SbBN2 (Amm2, orthorhombic) | rVV10 | volume per atom 13.9 A^3/atom
Ga2NP (P-4m2, tetragonal) | MACE-MPA-0 (machine-learned potential) | C44 43.42 GPa
Zn4SSe3 (Pm, monoclinic) | r2SCAN | energy difference ΔE with respect to the Cm arrangement having 42% dissimilar-atom pairs 1.996 meV atom⁻¹
RuPBr (P-6m2, hexagonal) | HSE03 | largest atomic spin magnetic moment 3.068 Bohr magnetons
magnesium cadmium zinc oxide (Mg2CdZn3O6) (P3m1, trigonal) | MACE-MPA-0 (machine-learned potential) | E_f -1.88 eV per atom
spinel Si3N4 | LDA | Hill-averaged shear modulus GH 263.9 GPa | isotropic Young's modulus in the Voigt–Reuss–Hill (VRH) scheme 614.6 GPa | relative energy vs. the P63/m polymorph 26.49 meV atom⁻¹; vs experiment: shear modulus 148 GPa (γ, spinel, nanoindentation), Young's modulus 583.8 GPa (cubic spinel (gamma), ceramic, Brillouin scattering)
Hf3GeO8 (P-43m, cubic) | GW (G₀W₀@PBE) | calculated smallest direct gap 5.962 eV
zirconium carbide (ZrC) (P63/mmc, hexagonal), P = 10 GPa | r²SCAN+rVV10+SOC | volume per atom 12.5 A^3/atom; vs experiment: ZrC (Fm-3m) at ambient pressure: volume 12.98 Å³/atom (298 K, diffraction)